We ran GGA-PBEsol on monoclinic ordered Ga0.75Al0.25Sb (Cm) and found that its calculated minimum vertical band gap is 0.202 eV.
We ran GGA-PBEsol on AlB2-type CaSi2 and found that its volume is 20 A^3/atom. As measured, CaSi2 (P-3m1) has a volume of 22.25 Å³/atom (diffraction).
We ran GGA-PBE on tetragonal ordered GaP0.25As0.5Sb0.25 (I-42m) and found that its elastic stiffness c33 is 94.91 GPa, its elastic stiffness c44 is 49.24 GPa, its Poisson's ratio (Hill) is 0.227, its Vickers hardness predicted by an empirical model is 5.871 GPa, its speed of sound (longitudinal, polycrystalline) is 4.741 km s⁻¹ and its speed of sound (shear waves, polycrystal) is 2.817 km s⁻¹.
When B2 LuMg is calculated with GGA-PBEsol, the DOS near EF (about ±0.2 eV) is 1.115 states/eV per atom and the avg. Fermi velocity vF is 3.936 10⁵ m/s.
When cubic FeLi3 (Pm-3m) is calculated with GGA-PBE, the crystallographic density Dx is 2.080 g cm⁻³, the average nearest-neighbor distance is 2.787 Å, the unit cell dimension a is 3.941 Å and the mean distance between the lithium site and the 12 closest atoms is 2.787 Å.
We ran PBE+U on hexagonal GeV4O7 (P63) and found that its E_form is -2.2 eV atom⁻¹.
We ran TPSS on GaAlNP (Pmm2) (+0.5% uniaxial strain along [100]) and found that its Fermi-level density of states is 0.022 states/eV per atom.
When rhombohedral Co4InGe3 (R3) is calculated with optB88-vdW, the calculated band gap is 0.0 eV.
We ran GGA-PBE on Sc2AlN3 (C2/m) (remark: doubtful) and found that its electron effective mass m* is 0.31 m₀.
We ran GGA-PBEsol on beta-LiPb (Pm-3m) ([110] axis strained uniaxially by -2.4%) and found that its DOS near EF (about ±0.2 eV) is 0.340 states/eV per atom, its avg. Fermi velocity vF is 13.80 10⁵ m/s, its strain energy is 2.006 meV atom⁻¹ and its uniaxial stress (tension positive) is -1.237 GPa.
When orthorhombic In3PAs2 (Pmm2) (+2% equibiaxial strain in (001), other strain components zero) is calculated with r2SCAN meta-GGA, the average nearest-neighbor distance is 2.632 Å, the shortest center-to-vertex distance in the P coordination polyhedron is 2.603 Å and the first-shell P bond distance (max.) is 2.617 Å.
We ran r2SCAN meta-GGA on trigonal Sn2CGe (P3m1) ([0001] axis strained uniaxially by -1%) and found that its DOS near EF (about ±0.2 eV) is 0.165 states/eV per atom and its avg. Fermi velocity vF is 3.947 10⁵ m/s.
When cubic SrPbTi2O6 (Fm-3m) is calculated with GGA-PBEsol, the Hill shear modulus is 107.4 GPa, the isotropic Young's modulus in the Voigt–Reuss–Hill (VRH) scheme is 270.8 GPa, the elastic stiffness c11 is 331.8 GPa, the elastic stiffness c12 is 116.5 GPa and the elastic stiffness c44 is 107.3 GPa.
When monoclinic Sc2O3 ([001] axis strained uniaxially by +3%) is calculated with GGA-PBEsol, the volume is 11 A^3/atom. When unstrained Sc2O3 (Ia-3) is measured, the volume is 11.96 Å³/atom (diffraction).
When α-CoI2 (P-3m1) is calculated with rVV10 (remark: not the ground state), the lowest optical phonon frequency at Γ (imaginary shown as negative) is 63.48 cm⁻¹.
When Lu2PdGa8 (P4/mmm) is calculated with PW91, the DOS near EF (about ±0.4 eV) is 0.342 states/eV per atom.